First-principles data

With PBE+U, we obtain for Cs3Mg2MnF9 (space group P63/mmc) a unit-cell edge length a of 6.212 angstrom and a length of lattice vector c of 14.86 angstrom.

Calculations on layered perovskite KLaTiO₄ (+0.8% biaxial strain in the (001) plane) with PBEsol yield an atomic volume of 14 Å³ per atom. Measurements on unstrained KLaTiO4 (P4/nmm) find a volume of 14.20 Å³/atom (298 K, diffraction).

Calculations on MnFe₅ (space group P3̄m1) with PBEsol yield a near-Fermi-level density of states (DOS, window half-width ≈ 0.2 eV) of 1.067 states/eV per atom, an electron spin polarization in an energy window around E_F of 45.31 % and a largest single-site spin moment (m_max) of 2.098 Bohr magnetons.

With PBEsol, we obtain for calcite CaCO3 (space group R-3c) (at 2 GPa) (remark: without LO-TO splitting) a top zone-centre optical mode of 1444 cm^-1. When CaCO3 (calcite, R-3c) is measured, the highest zone-centre phonon is 1440 cm⁻¹ (powder, film, micro-Raman).

Calculations on Al₂AsPO₈ (space group I4̄) with PBEsol yield a unit-cell edge length a of 7.184 angstrom, a length of lattice vector c of 14.99 angstrom, a calculated density of 2.472 g/cc, a mean distance to the closest neighbouring atom of 1.636 angstrom, a shortest bond length from P to its first coordination sphere of 1.534 angstrom and a maximum first-shell bond length around phosphorus of 1.535 angstrom.

Calculations on GeSnSeTe (space group P-6m2) with HSEsol yield a calculated lowest direct band-gap energy E_dir of 1.187 eV.

Calculations on BaCl₂ (space group Fm3̄m) (on the lattice of SrCl2) with r²SCAN yield a G_VRH of 14.14 GPa, an E_Hill of 39.43 GPa, a C11 of 88.37 GPa, a C12 of 49.29 GPa and a C44 of 11.36 GPa.

With WC, we obtain for WNb₃S₇Se (space group P3m1) (remark: doubtful) a near-Fermi-level density of states (DOS, window half-width ≈ 0.4 eV) of 0.534 states/eV per atom.

With r²SCAN, we obtain for a two-dimensional crystal of ordered W₀.₅Mo₀.₅S₂ (+1% uniaxial strain in its plane, at right angles to a shortest lattice vector) a hole effective mass m_h* harmonically averaged over directions of 2.322 m₀, an E_strain of 1.196 meV atom⁻¹ and a uniaxial stress (tension positive) of 1.369 N/m.

With SCAN, we obtain for cubic SbRb₃ a hole effective mass m_h* harmonically averaged over directions of 0.954 m₀.

With LDA, we obtain for Ti₂WGe₆ (space group C222) (+3% biaxial strain in the (001) plane) a near-Fermi-level density of states (DOS, window half-width ≈ 0.2 eV) of 0.337 states/eV per atom.

Calculations on Cd2PbGeO6 (space group R3) with LAK yield a m_e* of 0.17 m₀.

Calculations on Sb2Te3 (space group Pnma) with TPSS yield a m_e* of 0.20 m₀.

With r²SCAN, we obtain for Zn2SeTe (space group Pm) (-2.25% biaxial strain in the (001) plane) a hole effective mass m_h* harmonically averaged over directions of 0.261 m₀ and a mean in-plane stress σ_∥ (positive = tensile) of -2.917 GPa.

Calculations on pyrochlore KOs₂O₆ with PBEsol yield a near-Fermi-level density of states (DOS, window half-width ≈ 0.4 eV) of 0.584 states/eV per atom.

With PBE0@PBE, we obtain for LaYAl₂O₆ (space group P4/mmm) (at 10 GPa) a calculated lowest direct band-gap energy E_dir of 6.099 eV.

With PBEsol, we obtain for MgPb₂S₂Se (space group Imm2) a m_e* of 0.22 m₀.

With PET-OMat-S (machine-learned potential), we obtain for VW2MoSi8 (space group P4/mmm) a bulk elastic modulus of 199 GPa.

With SevenNet-l3i5 (machine-learned potential), we obtain for ordered ZnS₀.₈₇₅Se₀.₁₂₅ (space group P3m1) an atomic volume of 21 Å³ per atom.

Calculations on NaBaIn₃P₄ (space group P4̄3m) with PBE+D4 yield a bulk elastic modulus of 43 GPa.

Calculations on Na3ScF6 (space group P21/c) (-1% biaxial strain in the (001) plane) with PBEsol yield an E_strain of 1.128 meV atom⁻¹ and a mean in-plane stress σ_∥ (positive = tensile) of -0.977 GPa.

Calculations on ordered Hf₀.₅Zr₀.₅SiO₄ (space group I4̄m2) (at 10 GPa) with PBEsol yield a unit-cell edge length a of 6.484 angstrom, a length of lattice vector c of 5.904 angstrom, a calculated density of 6.073 g/cc, a mean distance to the closest neighbouring atom of 1.689 angstrom, a shortest bond length from Hf to its first coordination sphere of 2.071 angstrom and a maximum first-shell bond length around hafnium of 2.229 angstrom.

Calculations on a sheet of W2MoS3Se3 with GLLB-SC yield a calculated VBM–CBM gap of 2.2 eV.

Calculations on Al₄NPAs₂ (space group R3m) with PET-OMat-S (machine-learned potential) yield a ΔE_f of -0.5 eV atom⁻¹.